DFT results

CrB-type SrSi (space group Cmcm)
functional: GGA-PBE
cell volume per atom: 27.8 Å3/atom
experiment: volume = 27.64 Å³/atom (diffraction)

rock salt CaTe (space group Fm-3m), -2% [001] uniaxial strain
functional: HSE06@PBE
calculated minimum vertical band gap: 3.474 eV

FeCoNi2 (space group Pmm2), biaxially strained by +2.4% in the (010) plane, cell otherwise fixed
functional: WC
calculated band gap: 0.00 eV

Cr2As (space group P4/nmm), +2% (001) biaxial strain
functional: GGA-PBEsol
remark: doubtful
density of states within about 0.4 eV of the Fermi energy: 0.951 states/eV per atom
largest single-site spin moment (m_max): 1.839 μB
experiment: unstrained Cr2As (P4/nmm): ordered moment = 1.34 μB (for Cr, neutron diffraction)

fcc Nb
functional: r²SCAN
cell volume per atom: 18.7 Å3/atom
experiment: Nb (Im-3m): volume = 17.98 Å³/atom (diffraction)

rock salt FeN
functional: GGA-PBE
remark: not the ground state; doubtful
net magnetic moment μ: 1.06 μ_B/atom

Al2B4N5P (space group Amm2)
functional: LDA
calculated band gap: 0.85 eV

CsLiPb2Cl6 (space group P4/mmm), at 4.5 GPa
functional: GGA-PBE
dilatation ΔV/V: -15.34 %

MgPbO2 (space group P4mm)
functional: LDA
C11: 117.7 GPa
C12: 94.67 GPa
C13: 16.62 GPa
C33: 15.38 GPa
C44: 0.19 GPa

CuAlO2 (space group I4mm), at 8 GPa
functional: LDA
density of states within about 0.2 eV of the Fermi energy: 0.274 states/eV per atom
average electron speed at the Fermi level: 3.180 10⁵ m/s

FePd6Au (space group P4/mmm), +1.5% biaxial strain in the (110) plane, other dimensions held
functional: MACE-MPA-0 (machine-learned potential)
E_strain: 7.360 meV/atom
average in-plane stress (σxx + σyy)/2 (tensile > 0): 4.893 GPa

CsPbFBr2 (space group P4/mmm), -2.25% uniaxial strain along [110], other dimensions held
functional: GGA-PBE
harmonic mean of the directional hole effective masses: 0.217 m0
E_strain: 2.128 meV/atom
stress along the uniaxial loading direction (positive for tension): -0.771 GPa

CTiO4 (space group Pmn21)
functional: SevenNet-l3i5 (machine-learned potential)
cell volume per atom: 13.6 Å3/atom

WMoO4 (space group P-6m2)
functional: PBE+D3(BJ)
B0: 107 GPa

Zr2Co2PSb (space group R3m)
functional: GGA-PBE
C33: 248.1 GPa
C44: 79.80 GPa

WC-type NbN
functional: optB88-vdW
density of states within about 0.2 eV of the Fermi energy: 0.114 states/eV per atom

GaAlBN3 (space group P3m1), at 7.5 GPa
functional: PET-MAD-S 1.6 (machine-learned potential)
cell volume per atom: 9.0 Å3/atom

Mn3S2Se (space group I-4m2), -3.6% (001) biaxial strain
functional: LDA
remark: not the ground state
net magnetic moment μ: 2.47 μ_B/atom

Ti2AlSn (space group P63/mmc)
functional: PET-OMat-S (machine-learned potential)
cell volume per atom: 18.7 Å3/atom

KNaH2S2 (space group Pm)
functional: GGA-PBE
CBM effective mass: 0.39 m0

GeZr2O6 (space group C222)
functional: GGA-PBE
remark: doubtful
harmonic mean of the directional hole effective masses: 3.243 m0

La2TiScO6 (space group P4/mmm)
functional: LDA
density of states within about 0.2 eV of the Fermi energy: 0.381 states/eV per atom

AlInGa2O6 (space group R3)
functional: MACE-MPA-0 (machine-learned potential)
C44: 74.02 GPa
Poisson's ratio (Hill): 0.302
polycrystalline P-wave velocity: 6.984 km s⁻¹
polycrystalline shear wave velocity: 3.718 km s⁻¹
Debye temperature (elastic): 567.5 K

Cd4SeTe3 (space group P3m1), +1% (0001) biaxial strain
functional: GGA-PBE
cell volume per atom: 35.6 Å3/atom

In5AlP4As2 (space group P3m1), biaxially strained by -3% in the (0001) plane, cell otherwise fixed
functional: r²SCAN
E_strain: 25.34 meV/atom
average in-plane stress (σxx + σyy)/2 (tensile > 0): -5.606 GPa

cubic ZnSe
functional: GW (G0W0@PBEsol)
calculated band gap: 2.33 eV
experiment: band gap = 2.8 eV (bulk)

Ge3Si5C5Sn3 (space group R3m), +3% (0001) biaxial strain
functional: GGA-PBE
cell length a: 3.700 Å
lattice parameter c: 70.99 Å
ρ: 4.584 g/cm^3
average nearest-neighbor distance: 2.119 Å
shortest bond length from C to its first coordination sphere: 1.894 Å
maximum first-shell bond length around carbon: 2.252 Å

layered hexagonal AlN (space group P63/mmc)
functional: GGA-PBE
low-frequency dielectric constant: 28.7
experiment: AlN (hexagonal, P63mc): static permittivity = 8.5

CaSrHf2O6 (space group Amm2)
functional: GGA-PBE
frequency of the lowest Γ-point optical mode (negative values denote imaginary frequencies): -79.85 cm⁻¹

TaMoSe4 (space group P-6m2), +3% (0001) biaxial strain
functional: PBE+D3(BJ)
density of states within about 0.2 eV of the Fermi energy: 0.430 states/eV per atom
E_strain: 22.33 meV/atom
average in-plane stress (σxx + σyy)/2 (tensile > 0): 5.738 GPa

Ba2Zr2Ti3O12 (space group R-3), uniaxial strain ∥ [11-20]: +4.5%, transverse dimensions constant
functional: GGA-PBEsol
average nearest-neighbor distance: 2.006 Å
shortest bond length from O to its first coordination sphere: 1.852 Å
maximum first-shell bond length around oxygen: 2.303 Å

ZrNbO4 (space group P4/mmm), sheared by +3.38% between the [110] and [001] axes
functional: GGA-PBE
density of states within about 0.2 eV of the Fermi energy: 0.723 states/eV per atom